DFT results

Crystal, Space group, Case, Functional, Remark, Result, experiment
Ca3Fe2O5, #71, -, r²SCAN, -, magnetic moment 0.00 μB per atom, -
GaHfTaO6, P42nm, at 7.5 GPa, PBE, -, hole mass (harmonic mean over directions) 1.865 m_e, -
rutile (TiO2), -, +1.5% biaxial strain in the (001) plane, PET-OMat-S (machine-learned potential), without LO-TO splitting, highest zone-center phonon 742 cm⁻¹, "unstrained TiO2 (rutile, P42/mnm): highest zone-centre phonon = 826 cm⁻¹ (Raman-active B2g mode)"
hcp Ni, #194, -1.6% biaxial strain in the (11-20) plane, PBEsol, -, "density of states within about 0.2 eV of the Fermi level 1.975 states/eV per atom; mean Fermi velocity 2.118 10⁵ m/s; spin polarisation near the Fermi level -82.93 %; largest spin moment on one atom 0.624 μB; energy relative to the unstrained cell 6.465 meV/atom; mean in-plane stress, positive in tension -5.859 GPa", "unstrained Ni (Fm-3m): ordered moment = 0.6 μB (for Ni, reduced to saturation at 0 K)"
K4HgP2, #166, -, HSE06@PBE, -, theoretical band gap 1.52 eV, -
Mg2Cd2SeTe3, Cm, +0.8% uniaxial strain along [001], PET-OMAD-S+D3(BJ) (machine-learned potential), -, "energy relative to the unstrained cell 0.198 meV/atom; uniaxial stress, positive in tension 0.256 GPa", -
Zn2SSe, #115, +1.2% uniaxial strain along [001], PBEsol+U, -, theoretical band gap 1.60 eV, -
ScAuH2F2, #160, -, PBE+D3(BJ), -, volume 13.5 Å³ per atom, -
Li3PS2Se2, #42, -, LDA, doubtful: it relaxed to a cell whose proportions differ from the given one's by over 8%, formation energy -0.89 eV per atom, -
SrMnPt, #74, -, PBE, not the ground state, magnetic moment 1.23 μB per atom, -
HfSiO4, #115, at 20 GPa, PW91, -, theoretical band gap 2.31 eV, HfSiO4 (amorphous) at ambient pressure: band gap = 6.0 eV
Hf3Nb3CN5, #156, -, PBE, -, volume 11.3 Å³ per atom, -
zinc-blende CdTe, #216, +0.5% uniaxial strain along [111], WC, -, "energy relative to the unstrained cell 0.127 meV/atom; uniaxial stress, positive in tension 0.264 GPa", -
MgGe2SnSe5, P3m1, -, LDA, doubtful, density of states within about 0.2 eV of the Fermi level 0.237 states/eV per atom, -
InAl3, #187, -, PET-MAD-S 1.6 (machine-learned potential), without LO-TO splitting, highest zone-center phonon 315 cm⁻¹, -
SiO2, P6222, +3% biaxial strain in the (10-10) plane, BKS (force field), -, "energy relative to the unstrained cell 17.90 meV/atom; mean in-plane stress, positive in tension 6.915 GPa", -
BaSrZr2O6, Imm2, "-3% biaxial strain in the (010) plane, other dimensions held", rigid-ion Morse (force field), -, "energy relative to the unstrained cell 40.41 meV/atom; mean in-plane stress, positive in tension -16.22 GPa", -
TaVS5, #107, at 1.5 GPa, PBE, -, density of states within about 0.2 eV of the Fermi level 0.575 states/eV per atom, -
BiTe, #164, -1.6% biaxial strain in the (0001) plane, PBE+D3(BJ), -, volume 33.2 Å³ per atom, unstrained BiTe (P-3m1): volume = 33.89 Å³/atom (diffraction)
PbSnSSe, Amm2, -, rev-vdW-DF2, -, longest distance from Se to its first shell of neighbours 3.013 Å, -
YInGa2O6, #164, on the lattice of ScInGa2O6, PBE0, -, theoretical smallest direct gap 5.030 eV, -
CsCl-type CoHf, -, -, r²SCAN, not the ground state, density of states within about 0.2 eV of the Fermi level 0.404 states/eV per atom; mean Fermi velocity 5.940 10⁵ m/s; spin polarisation near the Fermi level 63.96 %; largest spin moment on one atom 1.313 μB, -
LiNbO2, #194, +0.5% biaxial strain in the (0001) plane, MACE-MPA-0 (machine-learned potential), -, volume 10.2 Å³ per atom, unstrained LiNbO2 (P63/mmc): volume = 9.66 Å³/atom (diffraction)
PbAl2HfO6, P4/mmm, at 2 GPa, r²SCAN, -, theoretical band gap 2.55 eV, -